First-principles data

| Crystal | Symmetry | System | Theory | Result | measured |
|---|---|---|---|---|---|
| MgZn2Se3 | Imm2 | light: 450, lifetime: 1, gap: G0W0, bands: semilocal | AMSET (on r²SCAN's bands) | mobility of electrons in the cell 296.2 cm²/(V s); mobility of holes in the cell 31.1 cm²/(V s) | - |
| Sr2Th4H13 | P4mm | - | r²SCAN | formation energy -0.5 eV/atom | - |
| TiV2O4 | No. 10 | - | r²SCAN+U | magnetic moment 0.0 μB/atom | - |
| Pt5Se4 | P21/c | - | the learned potential PET-MAD, at its own relaxed structure and not DFT's | volume in a learned potential, at its own relaxed structure 18.79 Å³ per atom; formation energy in a learned potential, at its own relaxed structures -0.147 eV per atom; energy above rivals in a learned potential, at its own relaxed structures 226 meV per atom | volume 18.35 Å³/atom (diffraction), formation enthalpy -242.7 kJ/mol, or -0.2795 eV/atom (monoclinic, 298 K) |
| AuGaHfO3 | P21/c | - | r²SCAN+rVV10 | calculated band gap 0.3 eV | - |
| alpha-Ga2O3 | R-3c | - | r²SCAN+U | density 6.46 g/cm³ | density 6.4762 g/cm³ (α (corundum), 297 K, X-ray density) |
| MgRu2Se5 | No. 31 | - | r²SCAN+rVV10 | density 6.79 g/cm³; energy above competing phases 56 meV/atom; cohesive energy 4.31 eV/atom | - |
| NbInSn | P21/c | - | r²SCAN | magnetic moment 0.0 μB/atom | - |